[r2SCAN] Rb5CuSe3 [P-62m]: calculated smallest direct gap = 0.721 eV
[PBEsol] cubic lanthanum aluminium oxide [Pm-3m]: calculated smallest direct gap = 3.559 eV; vs lab value: LaAlO3 (R-3c): band gap 5.6 eV (single crystal, optical measurement)
[r2SCAN] Cu2ZnSnS3Se [P1], +3.6% uniaxial strain along [010]: calculated smallest direct gap = 0.349 eV
[GW (G0W0@LDA)] BaSe (barium monoselenide) [P63/mmc], pressure: 0.5 GPa, input structure: P63/mmc: calculated smallest direct gap = 2.871 eV; vs lab value: BaSe (NaCl structure, Fm-3m) at ambient pressure: smallest direct gap 3.66 eV (2 K, at X)
[rev-vdW-DF2] cubic perovskite CaSnO3 [Pm-3m]: calculated smallest direct gap = 2.541 eV
[PBEsol] anduoite (ruthenium diarsenide), (001) in-plane biaxial strain of +0.8%: calculated smallest direct gap = 0.783 eV
[PBE] SnSi3O8 [Fmm2], pressure: 4 GPa: calculated smallest direct gap = 3.462 eV
[PBEsol] Tl2ClI [R-3m]: calculated smallest direct gap = 1.779 eV
[r2SCAN] Zr3HfO8 [P4/mmm], at 4.5 GPa: calculated smallest direct gap = 4.118 eV
[LDA] rock-salt ZnO [Fm-3m], +2% biaxial strain in the (111) plane, other dimensions held: calculated smallest direct gap = 2.179 eV; vs lab value: unstrained ZnO (P63mc): band gap 3.4 eV
[r2SCAN+rVV10] SrCaHfZrO6 [F-43m]: calculated smallest direct gap = 4.051 eV
[PBEsol] TiO2 (titanium(IV) oxide) [P3221], lattice fixed to that of GeO2: calculated smallest direct gap = 3.671 eV; vs lab value: unstrained TiO2 (anatase, I41/amd): smallest direct gap 3.5 eV
[HSE06@PBE] CaZnCl4, isolated sheet, strained +1.5% along both in-plane axes: calculated smallest direct gap = 5.604 eV
[r2SCAN] GaAlO3 [R3c], -1% [1-100] uniaxial strain: calculated smallest direct gap = 4.831 eV; vs lab value: GaAlO3 (alloy, R-3c): band gap 6.45 eV (film, XPS energy-loss onset)
[HSE06] Sc2O3 (scandium sesquioxide) [R-3c], pressure: 4 GPa: calculated smallest direct gap = 6.288 eV; vs lab value: Sc2O3 (Ia-3) at ambient pressure: band gap 6.3 eV
[GFN1-xTB (tight binding)] cubic diamond (carbon), (001) in-plane biaxial strain of -3%: calculated smallest direct gap = 5.694 eV; vs lab value: unstrained C (diamond, Fd-3m): smallest direct gap 7.4 eV (298 K)